First-principles data

At the DFT (r2SCAN) level, Mg6Rh in Cmcm, No. 63 shows a formation energy of -0.20 eV per atom.

At the DFT (r2SCAN) level, Ca3Fe3N5 in P-1, No. 2 shows a bulk elastic modulus of 110 GPa.

According to hybrid DFT (HSE06), SrCaSn in Pnma has a theoretical direct gap E_g^dir of 0.64 eV and a bandgap calculated with spin–orbit coupling (SOC) of 0.60 eV.

According to DFT (r2SCAN), the (114) surface of ZrCu2Si2 in I4/mmm has a surface energy γ of 1.51 J m-2.

At the DFT (r2SCAN) level, RbPt5Ge2 in P4/mmm, No. 123 shows a shear modulus μ of 28 GPa and a Young's modulus of 72 GPa.

According to the study of a defect (r2SCAN+rVV10, against HSE06's band edges), an interstitial Li atom (Li_i) in ordered MgSe0.75S0.25 in R3m, No. 160 has a defect formation enthalpy at mid-gap E_F under the growth conditions most favourable to the defect of -0.57 eV and an interstitial formation energy at mid-gap (elemental reference) of -1.23 eV.

At the DFT (r2SCAN) level, a (110)-oriented HfOsSb surface in F-43m, No. 216 shows a WF of 4.03 eV.

At the r2SCAN+rVV10 level, K3Cu3P2 in R-3m, No. 166 shows a shear modulus μ of 15 GPa and a Young's modulus of 39 GPa.

At the r2SCAN+rVV10 level, Ag3SbSe2S2 in C2, No. 5 shows a formation energy of -0.14 eV per atom.

At the HSEsol level, HoAg16In15Se16S16 in C2 shows a D_calc of 5.47 g cm⁻³ and an E_hull (compound itself excluded from the hull) of 20 meV per atom.

At the DFT (r2SCAN) level, ordered ZnTe0.125Se0.875 in F-43m, No. 216 shows a net magnetization of 0.00 μB per atom.

As measured, V2O5 (Pmmn) has a volume of 12.65 Å³/atom (diffraction). According to hybrid DFT (HSE06), V2O5 (vanadia) in Pmmn, No. 59 has a volume of 13.8 Å3/atom.

According to DFT (r2SCAN), IrCuB in Fdd2 has a shear modulus μ of 72 GPa and a Young's modulus of 193 GPa.

According to DFT (r2SCAN), Ni7RhSi8 in P-1 has a bulk elastic modulus of 185 GPa.

According to r2SCAN+rVV10, L10 TiGa in P4/mmm, No. 123 has a volume of 15.3 Å3/atom.

At the DFT (r2SCAN) level, Cu16MnMo7O32 in P1, No. 1 shows a volume of 12.8 Å3/atom.